First-principles data

ScB7N8 in Amm2, No. 38
functional: rev-vdW-DF2
computed minimum direct band gap: 1.633 eV

AgCu2Sn in Amm2, No. 38, biaxially strained by -1% in the (100) plane
functional: SevenNet-0 (machine-learned potential)
strain energy per atom: 0.722 meV atom⁻¹
⟨σ∥⟩ (tension positive): -0.773 GPa

Pb2SnHgTe4 in P4/mmm
functional: DFT-PBEsol
bulk modulus: 46 GPa

TiCuAs in P63/mmc, No. 194
functional: DFT-r2SCAN
near-Fermi-level density of states (DOS, window half-width ≈ 0.2 eV): 0.429 states/eV per atom

h-boron nitride in P63/mmc, No. 194, P = 1 GPa
functional: DFT-PBE
computed E_gap: 3.32 eV
experimental value: BN (hexagonal, P63/mmc) at ambient pressure: band gap 5.97 eV (bulk)

ordered In0.5Ga0.5Se0.75Te0.25, freestanding sheet, biaxially strained in plane by +3%
functional: DFT-PBEsol
remark: doubtful
ionization potential: 5.55 eV

Hg2AsBr in R-3m, No. 166
functional: MACE-MPA-0 (machine-learned potential)
E_f: -0.08 eV/atom

cadmium metastannate in R32, No. 155
functional: MACE-MPA-0 (machine-learned potential)
lowest zone-center optical phonon frequency (negative if imaginary): 75.04 1/cm

Nb2CN in I4/mmm, No. 139
functional: PET-OMAD-S (machine-learned potential)
energy relative to the P4/nmm ordering: -5.637 meV atom⁻¹

K2NiF4-type Sr2MoO4, ε = +2.4% along [100], all other strain components zero
functional: PET-OMat-S (machine-learned potential)
strain energy per atom: 2.722 meV atom⁻¹
uniaxial normal stress (compression negative): 2.478 GPa

α-cesium fluorosulfinate in Pnma, No. 62, -3% biaxial (001) strain at constant perpendicular cell length
functional: DFT-PBEsol
computed minimum direct band gap: 4.566 eV

lead(II) selenide, freestanding sheet
functional: DFT-r2SCAN
lowest zone-center optical phonon frequency (negative if imaginary): 33.70 1/cm

ordered Hf0.5Ti0.5Se2 in P-4m2, No. 115
functional: DFT-r2SCAN
theoretical density: 6.627 g/cm³
mean NN distance: 2.604 Å
lattice parameter a: 4.526 Å
cell length c: 6.634 Å
avg. 1NN shell distance (Se site): 3.017 Å

chalcopyrite lithium indium ditelluride
functional: DFT-PBEsol
conduction-band effective mass: 0.19 mₑ

barium indium tantalate in P4/mmm, No. 123
functional: DFT-PBE
elastic stiffness constant C33: 204.4 GPa
elastic stiffness constant C44: 70.11 GPa
Voigt-Reuss-Hill Poisson ratio ν_VRH: 0.256
polycrystalline P-wave velocity: 5.679 km s⁻¹
polycrystalline transverse sound velocity: 3.252 km s⁻¹
Debye temperature (elastic): 438.0 K

Lu2In3Zn3 in Pmm2, No. 25
functional: WC
E_f: -0.29 eV/atom

antifluorite Rb2S in Fm-3m
functional: r2SCAN+D3(BJ)
Hill shear modulus: 7.66 GPa
Hill-averaged Young's modulus: 20.20 GPa
elastic stiffness constant C11: 30.89 GPa
elastic stiffness constant C12: 12.45 GPa
elastic stiffness constant C44: 6.76 GPa

anatase titania in I41/amd, No. 141
functional: PET-MAD-S 1.6 (machine-learned potential)
volume: 11.3 Å³/atom
experimental value: volume 11.17 Å³/atom (diffraction)

ordered Hf0.25Zr0.375Ti0.375Si in Pmm2, No. 25
functional: DFT (LDA)
near-Fermi-level density of states (DOS, window half-width ≈ 0.4 eV): 0.537 states/eV per atom

GaAl2BN4 in Pm, No. 6, P = 12 GPa
functional: revPBE+D3(BJ)
computed minimum direct band gap: 3.570 eV

HfWO5 in Pm
functional: PET-OMat-S (machine-learned potential)
remark: without LO-TO splitting
ω_max(Γ): 858 1/cm

ordered Hf0.5Zr0.5SiO4 in I-4m2, No. 119
functional: MACE-MPA-0 (machine-learned potential)
Hill shear modulus: 96.75 GPa
Hill-averaged Young's modulus: 251.0 GPa
elastic stiffness constant C11: 367.4 GPa
elastic stiffness constant C12: 68.65 GPa
elastic stiffness constant C13: 140.3 GPa
elastic stiffness constant C33: 459.0 GPa

La2Sc2Si3 in P-6m2, No. 187
functional: PET-OMAD-S (machine-learned potential)
remark: without LO-TO splitting
ω_max(Γ): 359 1/cm

NiAs-type molybdenum mononitride, -1.2% [0001] uniaxial strain
functional: DFT-r2SCAN
near-Fermi-level density of states (DOS, window half-width ≈ 0.2 eV): 0.443 states/eV per atom
Fermi-surface average of vF: 7.195 10⁵ m/s